First-principles data

TaNi2 intermetallic (Fd-3m) by HSE06 hybrid DFT (remark: without LO-TO splitting) → ω_max(Γ) 399 cm⁻¹
CdMgSe2 (cadmium magnesium selenide) (P4/mmm) by HSE06 hybrid DFT (remark: without LO-TO splitting) → ω_max(Γ) 172 cm⁻¹
Cu2MgSiS4 (I-42m), +0.75% biaxial strain parallel to (001) by r2SCAN meta-GGA (remark: without LO-TO splitting) → ω_max(Γ) 498 cm⁻¹
MgGeN2 (I-42d) by MACE-MPA-0 (machine-learned potential) (remark: without LO-TO splitting) → ω_max(Γ) 699 cm⁻¹
CrB-type YGe, under uniaxial strain of -2.4% in the [100] direction by HSE06 hybrid DFT (remark: without LO-TO splitting) → ω_max(Γ) 215 cm⁻¹
KF2H (P6_3/mmc) by DFT (PBEsol) (remark: without LO-TO splitting) → ω_max(Γ) 2112 cm⁻¹; vs expt.: KF2H (I4/mcm): highest zone-centre phonon 1450 cm⁻¹ (infrared absorption between 90 and 293 K)
ZrRuFeSn intermetallic (F-43m), under uniaxial strain of +2.4% in the [110] direction by DFT (PBEsol) (remark: without LO-TO splitting) → ω_max(Γ) 225 cm⁻¹
Zn3S2Te (Imm2) by r2SCAN meta-GGA (remark: without LO-TO splitting) → ω_max(Γ) 315 cm⁻¹
Sc2YAl2N5 (R3m) by r²SCAN+D3(BJ) (remark: without LO-TO splitting) → ω_max(Γ) 728 cm⁻¹
Al6P5As (P-4m2) by r2SCAN meta-GGA (remark: without LO-TO splitting) → ω_max(Γ) 485 cm⁻¹
Mg2VN3 (magnesium vanadium nitride) (C2/c) by PET-MAD-S 1.6+D3(BJ) (machine-learned potential) (remark: without LO-TO splitting) → ω_max(Γ) 772 cm⁻¹
MgSrZn2O4 (magnesium strontium zinc oxide) (I-42m) by SevenNet-l3i5 (machine-learned potential) (remark: without LO-TO splitting) → ω_max(Γ) 531 cm⁻¹
AlGa2BAs4 (P3m1), in the Ga2AlBP4 lattice by DFT (PBEsol) (remark: without LO-TO splitting) → ω_max(Γ) 668 cm⁻¹
Hg5S4Se (Imm2) by Stillinger-Weber (force field) (remark: without LO-TO splitting) → ω_max(Γ) 346 cm⁻¹
InAl4Sb5 (indium aluminum antimonide) (I-4m2), -2.4% biaxial strain parallel to (001) by r2SCAN meta-GGA (remark: without LO-TO splitting) → ω_max(Γ) 348 cm⁻¹
Pt2TiS3Se3 (P3m1) by rVV10 (remark: without LO-TO splitting) → ω_max(Γ) 313 cm⁻¹